DFT results

At the DFT-HSE06 level, a two-dimensional crystal of MoSeTe (two stacked monolayers, same orientation, selenium over hollow sites) (remark: doubtful) shows an ionization potential of 4.43 eV.

According to DFT (LDA), AlGaB4N6 (Pm) (1 + 1 superlattice) has a computed E_gap of 2.80 eV.

According to DFT (LDA), NaLiTaNbO6 (R3) (SL with (m, n) = (2, 2)) (remark: doubtful) has a hole conductivity effective mass (directional harmonic mean) of 2.411 mₑ.

At the DFT-PBE level, MgCdO2 (Cm) shows an electron band mass of 0.22 mₑ.

At the DFT (LDA) level, Ti2Cr2CN3 (Cmmm) (SL with (m, n) = (1, 1)) shows a magnetization M of 0.30 μ_B/atom.

According to DFT-HSE06, a two-dimensional crystal of InSe (two stacked monolayers, same orientation, selenium over hollow sites) has an ionization potential of 6.05 eV.

According to DFT-PBE, Na6ZnSn2 (C2/m) has a volume of 28.8 Å^3/atom. When it is measured, the volume is 28.26 Å³/atom (293 K, diffraction).

According to RPBE, MnCrRhCo (P4/nmm) (SL with (m, n) = (1, 1)) has a magnetization M of 1.76 μ_B/atom.

According to LDA (VWN), a sheet of In2Te3 has a DOS near EF (about ±0.2 eV) of 0.413 states/eV per atom.

At the PBE+D3(BJ) level, a two-dimensional crystal of ZnAl2S4 shows a unit cell dimension a of 3.627 Å, an avg. NN distance rNN of 2.273 Å and a thickness d from the bottommost to the topmost atom of 9.032 Å.

At the DFT-PBE level, CuAu-ordered Ga2AsP shows a volume of 22.2 Å^3/atom.

At the DFT-PBEsol level, rutile HfO2 (P42/mnm) shows an E_f of -3.51 eV/atom. Measurements on HfO2 (monoclinic, P21/c) find a formation enthalpy of -1140 kJ/mol (298 K).

According to DFT-PBEsol, TaNb5C3N3 (P31m) (1 + 1 superlattice) has an E_f of -0.98 eV/atom.

According to DFT (LDA), a two-dimensional crystal of PtNiSe2 (bilayer, one layer rotated by 180°, Se directly above Pt) has a DOS near EF (about ±0.2 eV) of 0.607 states/eV per atom.

According to DFT-PBE, TiPt2NiSi4 (Pm) has an average bond length from Pt to its 10 closest atoms of 2.670 Å.

At the DFT-PBE level, BaAsP (P6/mmm) (SL with (m, n) = (1, 1)) shows a DOS near EF (about ±0.4 eV) of 0.454 states/eV per atom.

According to MACE-MPA-0 (machine-learned potential), LiBiSn2O6 (R3) has an elastic constant C44 of 52.00 GPa, a Γ-point frequency of the computational cell's topmost phonon branch of 648.8 cm-1, a νH of 0.283, a longitudinal wave velocity of the polycrystalline aggregate of 5.005 km/s, a transverse wave speed cT in a polycrystalline solid of 2.754 km/s and an elastic Debye temperature θD of 389.0 K.

At the MACE-MPA-0 (machine-learned potential) level, Fe2Co4MnNi (P4/mmm) (SL with (m, n) = (1, 1)) shows a G_VRH of 67.74 GPa, a polycrystalline Young's modulus (Hill) of 175.4 GPa, an elastic constant C11 of 185.9 GPa, an elastic constant C12 of 109.4 GPa, an elastic constant C13 of 128.4 GPa and an elastic constant C33 of 181.3 GPa.

At the DFT-PBE level, Mg2Zn2S2SeTe (Pm) (SL with (m, n) = (1, 1)) shows an E_f of -0.92 eV/atom.

According to DFT-PBE, SnPbSeTe (P4/mmm) has a volume of 31.7 Å^3/atom.

At the SevenNet-l3i5 (machine-learned potential) level, Ga2AlBN2As2 (Pc) (SL with (m, n) = (2, 2)) shows a volume of 15.0 Å^3/atom.

At the RPBE+D3 level, a sheet of Bi2Te3 (two layers, parallel, Te over Te) shows an EA of 4.31 eV.

According to PET-MAD-S 1.6 (machine-learned potential), ZrMoN2 (P-6m2) has an elastic constant C44 of 10.33 GPa, a Γ-point frequency of the computational cell's topmost phonon branch of 530.1 cm-1 and a νH of 0.440.

At the optB88-vdW level, AlCNi3 (Pm-3m) (remark: doubtful: it includes the strain energy of another functional's geometry) shows an E_f of -0.19 eV/atom.

At the PBE+D3(BJ) level, a two-dimensional crystal of CdCl2 shows a computed Eg^dir of 3.950 eV.

At the r2SCAN+rVV10 level, Co3SiGe (P-6m2) (SL with (m, n) = (1, 1)) shows a DOS near EF (about ±0.4 eV) of 0.720 states/eV per atom, a spin polarization P close to the Fermi level of -39.75 % and a maximum atom-resolved spin moment of 1.162 μ_B.

According to DFT (LDA), AgCu3Ni2Sn2 (Pmm2) (remark: doubtful: it includes the strain energy of another functional's geometry) has an E_f of 0.02 eV/atom.

At the PET-MAD-S 1.6+D3(BJ) (machine-learned potential) level, NaAgCl2 (P4/nmm) (SL with (m, n) = (4, 4)) shows an E_f of -1.42 eV/atom.

At the PET-OMAD-S (machine-learned potential) level, In3AlP2Sb2 (Pmm2) shows an E_f of -0.13 eV/atom.

According to GW (G0W0 from PBE), tetragonal PbTiO3 (P4mm) has a computed E_gap of 3.82 eV.

According to DFT-PBEsol, TaTiB4 (P6/mmm) (SL with (m, n) = (2, 2)) (remark: doubtful) has a DOS near EF (about ±0.4 eV) of 0.213 states/eV per atom.

At the MACE-MPA-0 (machine-learned potential) level, Fe2Pt4CuNi (P4/mmm) (1 + 1 superlattice) (remark: not the ground state) shows a volume of 13.9 Å^3/atom.